Benchmark for C7H8N4 (P21212)

Volume: calculated: r2SCAN+rVV10 8.89 Å³/atom | measured: 9.73 Å³/atom (293 K, diffraction)